Computed values

DFT (PBEsol) run on WRhNi4 in F-43m, No. 216 finished: formation energy = -0.1 eV/atom
r2SCAN meta-GGA run on Sc2Cd2C in R-3m, No. 166 finished: density of states within about 0.2 eV of the Fermi level = 0.534 states/eV per atom, Drude plasma energy (mean over directions) = 4.171 eV, Drude plasma energy (in the basal plane) = 4.519 eV, Drude plasma energy (along c) = 3.368 eV, resistivity times mean free path, ρλ (mean over directions) = 15.08 10⁻¹⁶ Ω m², resistivity times mean free path, ρλ (in the basal plane) = 13.62 10⁻¹⁶ Ω m²
sX-LDA run on K2HOCl in P21/m, -1% uniaxial strain along [001] finished: calculated band gap = 5.1 eV
r2SCAN meta-GGA run on HfSnO4 in P2/c, No. 13 finished: calculated smallest direct gap = 4.136 eV
DFT (PBEsol) run on YInSSe in R3m, No. 160 finished: bulk modulus = 38 GPa
DFT (PBEsol) run on Cs3F2Br in P-3m1, No. 164, on the lattice of Cs3F2Cl (remark: without LO-TO splitting) finished: highest zone-center phonon = 205 cm-1
PET-OMat-S (machine-learned potential) run on LaTlSSe in R3m, No. 160 finished: volume = 31 Å³/atom
GW (G0W0 from r2SCAN) run on MgCdHgZnS4 in Pm, No. 6 finished: calculated smallest direct gap = 2.475 eV
PET-OMAD-S+D3(BJ) (machine-learned potential) run on Sc2InGaN4 in P2/m, No. 10, +1.6% biaxial strain in the (001) plane finished: energy relative to the unstrained cell = 7.595 meV/atom, mean in-plane stress, positive in tension = 6.827 GPa
SevenNet-l3i5 (machine-learned potential) run on Sc4Zr in I4/m, No. 87 finished: shear modulus (Hill average) = 25.61 GPa, Young's modulus (Hill average) = 67.88 GPa, elastic constant C11 = 94.60 GPa, elastic constant C12 = 47.44 GPa, elastic constant C13 = 51.94 GPa, elastic constant C33 = 89.89 GPa
r2SCAN meta-GGA run on 2H-gallium(III) phosphide, +1% biaxial strain in the (11-20) plane finished: lowest optical phonon at the zone centre (negative if imaginary) = 83.22 cm⁻¹, mean electronic relative permittivity = 9.271, long-wavelength refractive index (mean over directions) = 3.045 [experiment: unstrained GaP (zincblende, F-43m): electronic permittivity = 9.11 (300 K, derived from refractive index data), refractive index = 3.32 (at 299792 nm, at 1 THz)]
DFT (PBEsol) run on ScAlN2 in Pmm2, No. 25 finished: volume = 10 Å³/atom
LDA (VWN) run on Sr2RuAlO6 in Fm-3m, No. 225 (remark: not the ground state) finished: magnetic moment = 0.2 μB/atom
SCAN+rVV10 run on Ca2Pd3Ga in R-3m, No. 166 finished: volume = 18 Å³/atom
DFT-LDA run on CaMn2P2 in P-3m1 finished: density of states within about 0.2 eV of the Fermi level = 0.737 states/eV per atom, spin polarisation near the Fermi level = 10.62 %, largest spin moment on one atom = 1.957 μB [experiment: ordered moment = 4.2 μB (for Mn, give or take 0.5, at a low temperature, by neutron diffraction, on a single crystal)]
WC run on SrZn2Ag3 in P6/mmm, No. 191, on the lattice of SrMg2Ag3 finished: density of states within about 0.2 eV of the Fermi level = 0.331 states/eV per atom